Simulation summary

r²SCAN+rVV10 gives tetragonal Ac2MgN2I2 (I4/mmm, tetragonal) a theoretical band-gap energy of 0.84 eV.
HSE06 gives Ce2OS2 (Pnma) a theoretical band-gap energy of 2.43 eV.
HSE06 predicts that monoclinic Fr2EuP2O7 (C2/c, monoclinic) has a theoretical band-gap energy of 2.60 eV.
HSE06 gives rhombohedral Pa3UO8 (R-3m, rhombohedral) a theoretical band-gap energy of 0.00 eV.
r2SCAN predicts that K2ZrGe2O7 (C2/c) has a theoretical band-gap energy of 4.82 eV.
HSE06 gives orthorhombic BaCr2S3 (Cmcm, orthorhombic) a theoretical band-gap energy of 0.84 eV.
r2SCAN gives monoclinic Ag2P2O7 (C2/m, monoclinic) a theoretical band-gap energy of 0.70 eV.
HSE06 gives rhombohedral In6MoO12 (R-3, rhombohedral) a theoretical band-gap energy of 3.67 eV.
HSE06 predicts that triclinic Co4TeO8 (P-1, triclinic) has a theoretical band-gap energy of 2.25 eV.
r2SCAN predicts that orthorhombic Pb6Sb2O13 (Imm2, orthorhombic) has a theoretical band-gap energy of 1.61 eV.
HSE06 predicts that orthorhombic CaMgB14 (Imma, orthorhombic) has a theoretical band-gap energy of 1.77 eV.
Experiment gives ZnV2O6 (C2/m) a band gap of 2.09 eV (powder, diffuse reflectance). HSE06 predicts that triclinic ZnV2O6 (P-1, triclinic) has a theoretical band-gap energy of 3.67 eV.
r²SCAN+rVV10 gives monoclinic RbSrBeBr5 (C2/c, monoclinic) a theoretical band-gap energy of 5.07 eV.
r²SCAN+rVV10 gives monoclinic Ba4AsSeI2 (P2/m, monoclinic) a theoretical band-gap energy of 0.00 eV.
r²SCAN+rVV10 gives rhombohedral Sc7CBr12 (R3, rhombohedral) a theoretical band-gap energy of 0.10 eV.
HSE06 gives orthorhombic Cs2AgVSe4 (Fddd, orthorhombic) a theoretical band-gap energy of 2.01 eV.